Calculated properties

| Crystal | Symmetry | System | observed | Functional | Remark | Result |
|---|---|---|---|---|---|---|
| BaPbZr₂O₆ | P4/mmm, No. 123 | - | - | DFT-PBEsol | doubtful | m_h* (harmonic average over directions) 1.520 m_e |
| Zr₂HfO₆ | P3̄m1, No. 164 | at a pressure of 2.5 GPa | - | DFT-r2SCAN | - | m_h* (harmonic average over directions) 0.711 m_e |
| HFeO₂ | P1̄, No. 2 | at a pressure of 4 GPa | - | DFT-PBEsol | - | d_max from H to its first coordination shell 1.201 Å; volumetric strain -2.542 % |
| BeZnSnGeP₄ | I4̄, No. 82 | under +1.5% shear between [001] and [110] | - | SevenNet-0+D3(BJ) (machine-learned potential) | - | strain energy E_s 0.455 meV atom⁻¹; σ_shear 0.508 GPa |
| CrTiVN₃ | P3m1, No. 156 | - | - | PET-OMat-S (machine-learned potential) | - | lowest q = 0 optical phonon frequency ν_opt (minus sign if imaginary) 97.71 cm-1 |
| LaRhGe₃ | I4mm, No. 107 | (110) plane strained biaxially by +2.4% | - | DFT-PBEsol | - | average volume per atom 19.9 Å^3/atom |
| ordered Ge₀.₂₅Si₀.₇₅ | P3m1, No. 156 | uniaxial strain ε = -1.6% along [0001] | - | MACE-MPA-0 (machine-learned potential) | - | lowest q = 0 optical phonon frequency ν_opt (minus sign if imaginary) 114.0 cm-1 |
| L12 Ag₃In | - | (111) in-plane biaxial strain of +1.6%, no out-of-plane cell relaxation | - | DFT-PBE | doubtful | density of states N(E) averaged over approximately E_F ± 0.2 eV 0.325 states/eV per atom |
| In2SeS | - | sheet | - | SCAN | - | calculated band gap 2.06 eV |
| BaPbHf₂O₆ | P4/mmm, No. 123 | - | - | DFT-PBE | doubtful | m_h* (harmonic average over directions) 1.403 m_e |
| ordered GaP₀.₂₅As₀.₇₅ | R3m, No. 160 | uniaxial strain ε = -3% along [0001] | - | GFN1-xTB (tight binding) | - | average volume per atom 23.2 Å^3/atom |
| HfNbFe₄ | F4̄3m, No. 216 | - | - | LAK | - | density of states N(E) averaged over approximately E_F ± 0.2 eV 0.683 states/eV per atom; degree of spin polarisation around E_F 21.19 %; highest spin magnetic moment among all atomic sites 2.544 μB |
| MnRhAg₂ | Fm3̄m, No. 225 | at a pressure of 3 GPa | - | DFT-PBE | doubtful | cell length a 6.338 Å; calculated density 9.747 g/cc; average distance from each atom to its closest neighbor 2.744 Å |
| ordered MoS₀.₅Se₀.₅Te | P3m1, No. 156 | (0001) in-plane biaxial strain of +1.5%, no out-of-plane cell relaxation | - | PBE+D3(BJ) | - | calculated direct band gap 0.241 eV |
| rock-salt ZnO | Fm3̄m, No. 225 | uniaxial strain ε = -1% along [110] | - | SevenNet-l3i5+D3(BJ) (machine-learned potential) | - | strain energy E_s 0.584 meV atom⁻¹; axial stress under uniaxial loading (tensile positive) -1.894 GPa |
| Ca₃ReH₇ | P6₃/mmc, No. 194 | - | - | DFT-PBE | - | E_f -0.47 eV/atom |
| Cs₃Bi₂Br₉ | P3̄m1, No. 164 | - | optical gap = 2.6 eV (trigonal layered perovskite derivative, powder, UV-vis diffuse reflectance) | DFT-PBEsol | - | calculated band gap 2.39 eV |
| CrO3 | Ama2 | - | - | PBE+D3(BJ) | without LO-TO splitting | ω_max(Γ) 1050 cm-1 |
| chalcopyrite CuAlSe2 | I-42d | - | density = 4.7 g/cm³ (chalcopyrite), a = 5.61 Å (298 K) | DFT-PBEsol | - | calculated density 4.817 g/cc; average distance from each atom to its closest neighbor 2.402 Å; cell length a 5.569 Å; cell length c 11.05 Å; mean distance between the aluminum site and the 4 closest atoms 2.412 Å |
| WCrO₆ | P4/mmm, No. 123 | - | - | MACE-MPA-0 (machine-learned potential) | - | average volume per atom 13.6 Å^3/atom |
| Li2TiWO6 | P4/mmm | - | - | DFT-PBEsol | - | average volume per atom 11.3 Å^3/atom |
| PdNiSi2 | Pmc21 | -1% uniaxial strain along [001] | - | DFT-PBEsol | - | average volume per atom 13.1 Å^3/atom |
| WTe₂ | - | 2D sheet, +0.8% equibiaxial in-plane strain | - | DFT-PBE | - | electron work function 4.42 eV |
| ordered Hg₀.₅Zn₀.₅Se₀.₅Te₀.₅ | R3m, No. 160 | uniaxial strain ε = +1% along [112̄0] | - | DFT-PBE | - | lowest q = 0 optical phonon frequency ν_opt (minus sign if imaginary) 29.59 cm-1 |